Simulation summary

r²SCAN gives Ba2WO5 in Pnma a computed width of the largest electronic gap close to E<sub>F</sub> of 3.254 eV and a computed energy gap between occupied and unoccupied states of 3.254 eV. In experiments on it, the band gap is 3.9 eV (powder, UV-vis diffuse reflectance).
BEEF-vdW gives a substitutional Na impurity at the Sr site (Na<sub>Sr</sub>) (8-fold site) in strontium palladium phosphide Sr<sub>3</sub>PdP<sub>4</sub> in Immm (site fraction 1/12) a D(E) averaged from about 0.4 eV below to about 0.4 eV above E<sub>F</sub> of 0.303 states/eV per atom.
LDA predicts that β-Al<sub>9</sub>Mn<sub>3</sub>Si (remark: doubtful: the moment doesn't fit the electron count, so bands are partly filled on this k-mesh) has a maximum local spin moment of 0.888 μB.
PBEsol predicts that Cu substituting for Ni in BaCo3NiO8 in R-3m (1 in 4) has a cell spin magnetic moment of 7 μB and a maximum local spin moment of 0.849 μB.
r²SCAN gives the (11-20) surface of LaZnAsN in R3m (7.9 Å film) an electron work function of 4.00 eV.
HSE06 gives a (10-10)-oriented surface of Ti-Ni-Cu compound Ti<sub>2</sub>Ni<sub>3</sub>Cu<sub>3</sub> in R32 (film thickness 5.9 Å) (remark: doubtful: it includes the strain energy of another functional's geometry) a surface energy γ of 2.15 J m⁻².
optPBE-vdW predicts that a (11-20) film of Pt2Ag (about 12 Å thick ({110} on the underlying cubic axes), with Au for the outermost Ag) has an electron work function of 5.42 eV.
PBEsol predicts that a neutral vacancy on the O sublattice (v<sub>O</sub>) (next to 2 Fe and 4 Mg) in magnesium vanadium iron oxide Mg<sub>6</sub>VFeO<sub>8</sub> in P4/mmm (32 atoms per supercell, pure elements as reference) has a formation energy of 5.27 eV.
PBEsol predicts that a (11-20)-oriented surface of Mo<sub>2</sub>TiSiC<sub>4</sub> in P3m1 (film thickness 5.0 Å) has an electron work function of 4.24 eV.
PBEsol predicts that the (10-10) surface of Pb2Sn2S3Se in R-3m (4.8 Å film) has an ionization potential (IP) of 4.56 eV.
optB88-vdW predicts that a substitutional Cd impurity at the Mn site (Cd<sub>Mn</sub>) in Mn-Ni compound MnNi<sub>3</sub> in P6<sub>3</sub>/mmc (site fraction 1/6) has a D(E) averaged from about 0.4 eV below to about 0.4 eV above E<sub>F</sub> of 1.285 states/eV per atom, a spin polarization around the Fermi energy of -3.59 %, a cell spin magnetic moment of 24.72 μB and a maximum local spin moment of 3.132 μB.
SOGGA predicts that CaCu2SiSe4 in I222 has a cell volume per atom of 20.7 A^3/atom.
HSE06 predicts that a substitutional Cu impurity at the Ti site (Cu<sub>Ti</sub>) in geikielite (TiMgO<sub>3</sub>) (7.14% Cu-doped) has a cell spin magnetic moment of 1 μB.
r²SCAN predicts that a (110)-oriented surface of Mn-Fe-Al compound Mn<sub>4</sub>FeAl<sub>5</sub> in P4/mmm (film thickness 7.9 Å) has a D(E) averaged from about 0.2 eV below to about 0.2 eV above E<sub>F</sub> of 0.532 states/eV per atom, a spin polarization around the Fermi energy of -49.92 % and a maximum local spin moment of 3.458 μB.
HSE06+D3 gives a neutral vacancy on the S sublattice (V<sub>S</sub>) (site 4 of 4) in Pt<sub>2</sub>SnS<sub>4</sub>Se<sub>2</sub> in P3m1 (36-atom supercell) a mean outward NN displacement Δr around the defect of 0.018 Å and a maximum host-atom displacement Δr<sub>max</sub> of 0.069 Å.
CAM-B3LYP predicts that a substitutional As impurity at the Se site (As<sub>Se</sub>) (site 1 of 3) in AgLa<sub>3</sub>SiSe<sub>7</sub> in P6<sub>3</sub> (site fraction 1/28) has a computed energy gap between occupied and unoccupied states of 3.591 eV, a cell spin magnetic moment of 1 μB and a maximum local spin moment of 0.342 μB.